Computed values

Q: What does DFT-r2SCAN give for ordered IrGa$_{0.5}$Al$_{0.5}$ in P4/mmm, #123?
A: The volume is 13.6 Å³/atom.

Q: What does DFT-r2SCAN give for W$_4$KN$_6$ in Pmm2, #25?
A: The volume is 12.7 Å³/atom.

Q: What does DFT-PBEsol give for Nd3SbTe3 in P213?
A: The volume is 29.4 Å³/atom.

Q: What does DFT-r2SCAN give for HfCuNaSe$_3$ in Pnma, #62?
A: The volume is 22.3 Å³/atom.
As measured, it has a volume of 22.00 Å³/atom (diffraction).

Q: What does DFT-r2SCAN give for CuOsRe$_2$ in Cmcm, #63?
A: The volume is 13.7 Å³/atom.

Task: estimate the DFT-r2SCAN result for Sc4Ti3N7 in R-3.
Answer: volume 10.4 Å³/atom

Q: What does DFT-r2SCAN give for IrPd6Pt18Cu7 in R32?
A: The volume is 14.5 Å³/atom.

Q: What does r²SCAN+rVV10 give for CdSiTe$_3$ in I$\bar{4}$2d, #122?
A: The volume is 33.5 Å³/atom.